Computed values

r2SCAN meta-GGA run on orthorhombic Sr3As4(111) surface in Fdd2, #43 finished: surface energy = 0.55 J/m²
r2SCAN+rVV10 run on Sr2(CN2)F2 in P-3m1, (0001) surface finished: surface energy = 0.53 J/m²
the RPA on the spins' coupling (on r2SCAN+U's orbitals) run on monoclinic Na3FeO3 in Cc, #9 finished: lead of parallel spins by the RPA = -121 meV per magnetic atom
HSE06 hybrid DFT run on monoclinic GaV3O8 in Cm, #8 finished: formation energy = -2.37 eV per atom
r2SCAN+rVV10 run on hexagonal antiperovskite Ba3SbN finished: shear modulus = 16 GPa, Young's modulus = 42 GPa
r2SCAN+rVV10 run on tetragonal Li6MoN4 in P42/nmc, #137 finished: volume = 9.7 Å³ per atom
r2SCAN meta-GGA run on Fe2Co3Al in P-3m1 finished: shear modulus = 123 GPa, Young's modulus = 307 GPa
r2SCAN+rVV10 run on monoclinic Sb2AsS2 in C2/m, #12 finished: volume = 24.6 Å³ per atom [measured: volume = 24.04 Å³/atom (diffraction)]